Compound & Symmetry & System & Method & Remark & Result & observed \\
\hline
Y2Sc2Si3 & P-6m2 & P substituting for Si (8-fold site), 1 in 12 & PBEsol & - & lattice constant a 4.612 Å; lattice constant c 9.435 Å; mean distance from the doped site to its 8 nearest neighbours 2.898 Å; change in volume per atom 1.014 % & - \\
4H-tin(IV) sulfide & - & nanosheet, thickness 1 layer & r²SCAN+D3(BJ) & - & electron affinity 5.2 eV & SnS2 (P-3m1): electron affinity = 4.16 eV (single crystal, 300 K, slight surface contamination, possible band bending, XPS and IPES) \\
Al$_3$AsSb$_2$ (010) surface & Imm2, #44 & slab thickness = 6.4 Å & PBEsol & - & ionization potential 5.1 eV & - \\
Hf$_4$Sr$_2$PbBaO$_{12}$ & I4/mmm, #139 & - & PBE & - & formation energy -3.2 eV per atom & - \\
1T-PtSSe & - & nanosheet, thickness 1 layer & LDA & - & computed band gap 1.5 eV & - \\
CoFeCaAs₂ & I-4m2 & - & MACE-MPA-0 (machine-learned potential) & doubtful: it relaxed to a cell whose proportions differ from the given one's by over 8% & lowest optical phonon at the zone centre (negative if imaginary) 116.0 cm⁻¹ & - \\
CoTiGe & P31m, #157 & neutral B$_{\mathrm{i}}$, pure-element reservoirs, 27-atom supercell & PBE & - & formation energy 1.5 eV & - \\
Al4P3As & Cm & (010) surface, 5.9 Å film & PBE & - & electron affinity 5.1 eV & - \\
germania & I4/mmm, #139 & - & PBE & doubtful: it includes the strain energy of another functional's geometry & formation energy -1.4 eV per atom & GeO2 (P3121): formation enthalpy = -550 kJ/mol, or -1.9 eV/atom (298 K, thermochemical tables) \\
HfTiCN & P4/mmm, #123 & Bi$_{\mathrm{Ti}}$, sublattice concentration 1/8 & PBE & - & lattice constant a 3.177 Å; lattice constant c 4.551 Å; mean distance from the doped site to its 6 nearest neighbours 2.396 Å; change in volume per atom 3.853 % & - \\
B20 nickel monosilicide & - & As$_{\mathrm{Si}}$, sublattice concentration 1/16 & PBE & doubtful: the average over energy may be far from the value at the Fermi level itself, and can even change the other way & density of states within about 0.4 eV of the Fermi level 0.385 states/eV per atom & - \\
SnBeP$_2$ & - & (110)-oriented slab, slab thickness of about 10 Å, indexed in the ordered cell, P atoms nearest the surface replaced with Sb & PBEsol & - & mean distance to the nearest neighbour 2.278 Å; height between the outermost atoms 9.060 Å; distance from a replaced site to the nearest atom of the rest of the film 2.376 Å & - \\